| Compound | Symmetry | Method | Result | lab value |
|---|---|---|---|---|
| aragonite-type BaCO3 | - | r2SCAN, of the electrons alone, at long wavelengths | optical refractive index 1.641; linear birefringence 0.152 | refractive index 1.6 (pigment), size of the birefringence 0.148 (witherite, at 589 nm, gamma minus alpha) |
| KTiO2 | R-3m | DFT-PBEsol | volume per atom 12.0 Å^3/atom | - |
| Gd2SnBr2 | P-3m1, #164 | r2SCAN+rVV10 | maximum local magnetic moment 7.08 μ_B; J_s 0.00 T; absolute spin polarisation at the Fermi level 0.0 %; energetic preference for ferromagnetism over the lowest-lying alternative ordering -17 meV per magnetic atom | - |
| Cs2PdC2 | P-3m1, #164 | r2SCAN+rVV10 | volume per atom 28.6 Å^3/atom | volume 29.02 Å³/atom (diffraction) |